Within hybrid DFT (HSE06), Ba2N2H in C2/c (-2% biaxial strain in the (001) plane) is found to have a theoretical electronic band gap of 0.00 eV.
BCa₃O₃Sb in P6₃/mmc was studied in DFT (PBEsol), where its electron effective mass m* equals 0.71 m0.
C₂GaPV₄ in P-6m2 was studied in DFT (r2SCAN), where its V/N equals 11.4 Å^3/atom.
Br₂ClI in C2/m was studied in rVV10, where its V/N equals 32.5 Å^3/atom.
ScTaO₄ (scandium tantalate) in I4₁md was studied in DFT-LDA, where its electron effective mass m* equals 0.88 m0.
Within DFT (PBEsol), BaCdO₂ in R-3m is found to have a lowest zone-center optical phonon frequency (negative if imaginary) of 72.71 cm-1, a ⟨ε∞⟩ of 5.326, a zero-frequency electronic refractive index (directional average) of 2.308 and a double refraction (ne − no) of -0.100.
MgZrZn in P4/nmm (+2.4% biaxial strain in the (001) plane) was studied in hybrid DFT (HSE06), where its theoretical electronic band gap equals 0.00 eV.
Al₃CoNiRu in P3m1 was studied in DFT (PBEsol), where its B0 equals 194 GPa.
Within LAK, B₂NP in I-42d is found to have a theoretical electronic band gap of 3.02 eV.
Within SG4, AuInLaZn₂ in F222 is found to have a V/N of 20.8 Å^3/atom.
Hf₂N₆NbTi₃ in P-3m1 was studied in DFT (PBEsol), where its elastic constant C33 equals 476.4 GPa, its elastic constant C44 equals 214.5 GPa, its Poisson's ratio (Hill) equals 0.251, its polycrystalline P-wave velocity equals 7.542 km s⁻¹, its polycrystalline transverse sound velocity equals 4.347 km s⁻¹ and its θD from the mean sound velocity equals 661.9 K.
Within DFT (PBEsol), Sc2ZrN3 in Immm (-1.5% uniaxial strain along [010]) is found to have a DOS near EF (about ±0.2 eV) of 0.183 states/eV per atom, a strain energy Es of 3.901 meV/atom and a uniaxial stress σ (positive in tension) of -7.546 GPa.
O₂SeSr₂TeZn₂ in P3m1 was studied in hybrid DFT (HSE06), where its theoretical electronic band gap equals 1.95 eV.
Within PET-OMat-S+D3(BJ) (machine-learned potential), SiP (silicon phosphide) in P-3m1 (under biaxial strain of +1% in the (0001) plane) is found to have a V/N of 19.4 Å^3/atom. In the lab, unstrained SiP (Cmc21) shows a volume of 20.64 Å³/atom (293 K, diffraction).
Within DFT-LDA, La2SbO2 in I4/mmm is found to have a V/N of 21.7 Å^3/atom.
sphalerite zinc telluride (at p = 2 GPa) was studied in DFT (r2SCAN) (remark: doubtful), where its mean phonon thermal conductivity κph at a temperature of 300 K equals 24.39 W m-1 K-1 and its average lattice thermal conductivity of the isotopically pure crystal at 300 K equals 25.82 W m-1 K-1. Measurements on ZnTe (F-43m) at ambient pressure find a thermal conductivity of 18 W/(m K) (300 K).
C₂MoTa in P-6 was studied in HISS, where its DOS near EF (about ±0.4 eV) equals 0.269 states/eV per atom.
NiSiTa in P-62m was studied in mBEEF, where its V/N equals 13.0 Å^3/atom.
V2CuSi in P4/mmm was studied in DFT (r2SCAN), where its DOS near EF (about ±0.2 eV) equals 0.528 states/eV per atom, its Drude ħω_p (rms average over x, y and z) equals 4.822 eV, its basal-plane Drude plasma energy ħω_p equals 5.080 eV, its c-axis Drude plasma frequency equals 4.261 eV, its ρ × λ (directional average) equals 10.59 10⁻¹⁶ Ω m² and its resistivity–mean free path product in the basal plane equals 9.746 10⁻¹⁶ Ω m².
ordered SrSe₀.₈Te₀.₂ in Immm was studied in hybrid DFT (HSE06), where its theoretical min. direct gap equals 2.957 eV, its harmonic mean of the directional hole effective masses equals 0.467 m0, its isotropic shear modulus μ (Hill approximation) equals 27.15 GPa, its modulus of elasticity (Hill average) equals 66.83 GPa, its Poisson's ratio (Hill) equals 0.231 and its polycrystalline P-wave velocity equals 4.128 km s⁻¹.
Within HISS, In3Ga2As4Sb in R3m (at 1.5 GPa) is found to have a theoretical electronic band gap of 0.00 eV.
Re₃Si₄ in I4/mmm was studied in DFT (r2SCAN), where its lattice parameter along the a axis equals 3.056 Å, its unit-cell parameter c equals 19.47 Å, its ρ equals 12.25 g/cc, its mean nearest-neighbour distance equals 2.520 Å, its shortest Si nearest-neighbour distance equals 2.473 Å and its maximum distance from Si to its first-shell neighbors equals 3.056 Å.
Within PET-OMAD-S (machine-learned potential), GeI₂Sr₄Te in P2/m is found to have a lowest zone-center optical phonon frequency (negative if imaginary) of 37.49 cm-1.
CdSTe₂Zn₂ in C222 was studied in hybrid DFT (HSE06), where its theoretical min. direct gap equals 0.818 eV.